Calculated properties

Nb3Si in Pm-3n, on the lattice of Mo3Si by r2SCAN -> DOS(E_F) 0.992 states/eV per atom, Hill-averaged shear modulus G_H 139.4 GPa, aggregate Young's modulus Y (VRH) 363.7 GPa, second-order elastic constant C11 561.0 GPa, second-order elastic constant C12 184.8 GPa, second-order elastic constant C44 113.9 GPa
wurtzite magnesium telluride, +1% (0001) biaxial strain by r2SCAN -> electron effective mass 0.19 m0
Pb2SeTe in R-3m by PBE -> computed direct band gap 0.602 eV [experiment: PbSe0.5Te0.5 (alloy, Fm-3m): band gap 0.3 eV (300 K, optical gap)]
Pb2SbBr in P3m1 by PBE (remark: without LO-TO splitting) -> top zone-centre optical mode 116 cm⁻¹
Fe2Co2PtNi in Amm2 by revPBE -> DOS near E_F (about ±0.2 eV) 0.819 states/eV per atom, near-E_F spin polarization -59.25 %, max. atomic spin moment m_s 2.822 Bohr magnetons
Zn2SSe in P-4m2, +2% biaxial strain in the (001) plane by LDA (VWN) -> computed E_gap 1.1 eV
HfSiO4 (hafnium silicate) in #65, pressurized to 1.5 GPa by PBEsol -> maximum first-shell bond length around silicon 1.873 Å, volumetric strain -0.572 %
Ga2AlAs3 in P3m1 by GW (G0W0 from PBE) -> computed E_gap 0.9 eV